Experimentally, MoS1.5Se0.5 (alloy, P63/mmc) has an optical gap of 1.79 eV (1 layer, photoluminescence). GFN1-xTB (tight binding) gives ordered MoS1.5Se0.5 (P-3m1, No. 164) (remark: doubtful: it relaxed to a cell whose proportions differ from the given one's by over 8%) a theoretical band gap of 0.81 eV.
In experiments on Cd0.5Zn0.5Se (alloy, F-43m), the band gap is 2.1 eV (experimental value quoted from Adachi's 2009 compilation). PBE gives ordered Cd0.5Zn0.5Se (P3m1, No. 156) a theoretical band gap of 0.74 eV.